First-principles data

ensemble Monte Carlo (on r2SCAN's valleys corrected by HSE06) predicts that Ag2ZnSiSe4 (space group I-4) has an electron drift velocity reduction from E_peak to 2E_peak of 32 %, a peak drift velocity vp of electrons of 1.73 10⁷ cm/s, a field E at which electron vd reaches 90% of v_max of 21 kV/cm, an electron mobility parallel to the electric field (Monte Carlo) of 870 cm² V⁻¹ s⁻¹, a threshold field Eth for peak electron velocity of 27 kV/cm and an average carrier energy for electrons under a 100 kV/cm applied field of 0.817 eV.
r2SCAN+rVV10 predicts that the (001) surface of triclinic ordered Ag₂Te₀.₅S₂.₅ (space group P-1) has an IP of 4.66 eV.
r2SCAN+U gives tetragonal Ag₂Cu₂O₃ (space group I4₁/amd) a mass per unit volume of 6.99 g/cm3 and an E_compound − E_competing phases of -1 meV atom⁻¹.
rev-vdW-DF2 gives triclinic AuSe₄S₂Br₂ (space group P-1) a calculated E_gap of 0.00 eV.
DFT (r2SCAN) gives tetragonal MnPt₁₂Sn₃ (space group P4/mmm) a V/N of 16.0 A^3/atom.
Meep, on r2SCAN gives rhombohedral Zr₂CN (space group R-3m) an extinction ratio of the wire-grid polariser at a wavelength of 365 nm of 17.9 dB and a TM transmittance of the wire-grid polarizer at 365 nm of 70 %.
r2SCAN, with independent particles predicts that hexagonal HfMn₂ (space group P6₃/mmc) has a film extinction coefficient at 365 nm of 2.81 and an index of refraction of the film at 365 nm of 2.47.
DFT (r2SCAN) predicts that orthorhombic Al₄CO₄ (space group Cmc2₁) has a total magnetic moment per atom of 0.00 μB per atom.
r2SCAN+rVV10 gives the (100) surface of orthorhombic HoAlO₃ a surface energy per unit area of 2.02 J m-2.
r2SCAN's bands fitted to HSE06's (with spin-orbit coupling) predicts that RbGe (space group I41/acd) has an Eg of the adopted band structure in HSE06 with spin-orbit interaction of 1.48 eV.
r2SCAN+rVV10 gives monoclinic Dy₃BiO₃ (space group C2/m) an enthalpy of formation of -3.13 eV per atom.
DFT (r2SCAN) predicts that cubic Ca₃CdTe₄ (space group P-43m) has a mass per unit volume of 3.67 g/cm3, an E_compound − E_competing phases of 237 meV atom⁻¹ and a cohesive energy of 3.40 eV per atom.
DFT (r2SCAN) predicts that the (10-11) surface of hexagonal close-packed Ti has a surface energy per unit area of 2.12 J m-2. Experimentally, Ti (P63/mmc) has a mean surface energy of 1.7 J/m².
DFT (r2SCAN) predicts that monoclinic Hg₂ZnTe₃ (space group Cc) has a V/N of 32.9 A^3/atom.
DFT (r2SCAN) predicts that the (110) surface of orthorhombic Na₅YO₄ (space group Pbca) has a surface energy per unit area of 0.70 J m-2.
AMSET (on r2SCAN's bands) predicts that tetragonal Zr₃GeO₈ (space group I-42m) has an electron mobility in the photodiode of 11.6 cm² V⁻¹ s⁻¹ and a hole mobility in the photodiode of 4.9 cm² V⁻¹ s⁻¹.
Boltzmann equation in r2SCAN, with Te's mass set to 96 predicts that rhombohedral Y₆TeO₁₂ (space group R-3) (temperature: 300, mass of: Te, mass: 96.0) has a directionally averaged κL at 300 K from the r2SCAN phonon BTE with one element's mass altered of 6.27 W/m·K, a largest principal value of the r2SCAN BTE lattice thermal conductivity tensor at 300 K with the mass of one element artificially altered of 7.43 W/m·K, a minimum over directions of the lattice thermal conductivity κl at 300 K from r2SCAN Boltzmann transport with mass substitution on one element of 5.69 W/m·K, a lattice thermal conductivity anisotropy κ_max/κ_min at 300 K with one element's mass changed (BTE, r2SCAN) of 1.30, an orientationally averaged lattice thermal conductivity κl at 300 K with monoisotopic elements and mass substitution on one species (Peierls–Boltzmann equation, r2SCAN) of 6.28 W/m·K and a mean phonon Γ/ω at 300 K (r2SCAN BTE, atomic mass of one species altered) of 1.63 %.
r2SCAN+rVV10 gives Tm5Hg2Te2 (space group Cmce) (remark: 4f moments left out) a max. atomic moment of 0.07 μB, a spontaneous magnetization of 0.04 T, an absolute spin polarisation at the Fermi level of 52 % and an energy advantage of parallel spin alignment over the best alternative arrangement of 5 meV per magnetic atom.
r2SCAN+rVV10 gives cubic SrPtGe (space group P2₁3) a shear modulus of 23 GPa and a Young's modulus (Y) of 62 GPa.
r2SCAN+rVV10 gives orthorhombic Ca₃Bi₂O (space group Cmcm) a calculated E_gap of 0.00 eV.
hybrid DFT (HSE06) gives rhombohedral Na₃NdBr₆ (space group R3) (remark: 4f levels left out) a calculated E_gap of 5.44 eV.
DFT (PBEsol) predicts that Cr₂GaC MAX phase (space group P6₃/mmc) has an incompressibility of 194 GPa. In the lab, it shows a bulk modulus of 188 GPa (powder, synchrotron XRD in a diamond anvil cell to 50 GPa).
DFT (r2SCAN) predicts that tetragonal ordered CuGa₀.₅Al₀.₅Se₂ (space group I-4) has a shear modulus of 32 GPa and a Young's modulus (Y) of 83 GPa.
DFT (r2SCAN) gives wurtz-stannite Cu₂CdSiSe₄ a mass per unit volume of 5.40 g/cm3, an E_compound − E_competing phases of -2 meV atom⁻¹ and a cohesive energy of 3.43 eV per atom.
Boltzmann equation in r2SCAN predicts that tetragonal ordered Hg₀.₂Cd₀.₈S (space group I-4m2) has a highest-to-lowest directional ratio of lattice thermal conductivity κl at 300 K obtained by solving the BTE with r2SCAN force constants of 2.26, a minimum over directions of the lattice thermal conductivity κl at 300 K from r2SCAN Boltzmann transport of 1.27 W/m·K, a mode-averaged phonon linewidth normalized by frequency at 300 K with the r2SCAN meta-GGA of 2.2 % and a BTE-calculated mean phonon thermal conductivity κph at 300 K using the r²SCAN functional of 2.33 W/m·K.
isotropic Eliashberg theory in r2SCAN gives Nb4BeC2 (space group Cmcm) an isotropic Migdal–Eliashberg critical temperature of 0.2 K.
hybrid DFT (HSE06) predicts that hexagonal BN has a calculated direct gap Eg^dir of 6.02 eV. When BN (hexagonal (layered), P63/mmc) is measured, the smallest direct gap is 6.42 eV (film, 300 K, photocurrent excitation spectroscopy).
Meep, on r2SCAN predicts that Au2ZnGa2 (space group P63/mmc) has a dense L/S contrast of the mask of 94.2 % and a two-pitch best-focus delta of the mask of 14.8 nm.
Boltzmann equation in r2SCAN+U predicts that orthorhombic Mg₂CoV₂O₈ (space group Cmce) (remark: without scattering by spins) has a ratio of maximum to minimum directional lattice thermal conductivity at 300 K from the Boltzmann transport equation with r2SCAN+U of 1.17, a κ_lat along the lowest-conductivity axis (T = 300 K, BTE, r²SCAN+U) of 7.14 W/m·K, a directionally averaged κL at 300 K (BTE, r2SCAN+U) of 7.93 W/m·K and an average κ_lat (r2SCAN+U, 300 K, grain size 20 nm) of 3.24 W/m·K.
r2SCAN+rVV10 gives tetragonal MnAu₈ (space group I4/mmm) a V/N of 17.0 A^3/atom.
DFT (PBEsol) predicts that trigonal Ca₂YSe₃ (space group P-3m1) (wavelength: 633, thickness: 10) has an absolute reflectance anisotropy between polarizations at 633 nm of 1 points.
DFT (r2SCAN) predicts that NbCuGe (space group P4/nmm) has a mass per unit volume of 8.61 g/cm3, an E_compound − E_competing phases of -6 meV atom⁻¹, a cohesive energy of 5.08 eV per atom and a N(EF) of 0.18 per eV per atom.